## TiZrO4 (C2/m), +1.5% uniaxial strain along [001]
rigid-ion Morse (force field) results
volume: 13.6 A^3/atom

## Zn2CdBe4STe6 (Cm, monoclinic)
DFT-PBEsol results
enthalpy of formation: -0.40 eV/atom

## FePdPtAu5 (Pmm2)
optB88-vdW results
remark: not the ground state
D(E) averaged from about 0.2 eV below to about 0.2 eV above EF: 0.817 states/eV per atom
spin polarisation of the electronic states near the Fermi level: -56.29 %
max. atomic spin moment ms: 3.037 μB

## MnNiGa4 (P4/mmm, tetragonal)
BEEF-vdW results
calculated electronic band gap: 0.00 eV

## La3ZrIr2Rh2 (P4mm, tetragonal)
PET-OMAD-S (machine-learned potential) results
lowest optical phonon frequency at Γ (imaginary shown as negative): 20.27 cm-1

## LaY3Ge2Mo2O16 (C2, monoclinic)
hybrid DFT (HSE06) results
calculated electronic band gap: 3.71 eV

## C14H10N4O4 (P-1)
r2SCAN+D3(BJ) results
a: 3.638 Å
cell parameter along the b axis: 7.565 Å
c lattice constant: 12.14 Å
crystal density: 1.529 g/cc
average distance from each atom to its closest neighbor: 1.139 Å
measured: a = 3.684, b = 7.582, c = 12.451 Å (single crystal, 298 K, single-crystal X-ray diffraction, on the paper's own axes)

## Mo3Al4 (I4/mmm, tetragonal)
PET-OMAD-S (machine-learned potential) results
volume: 15.0 A^3/atom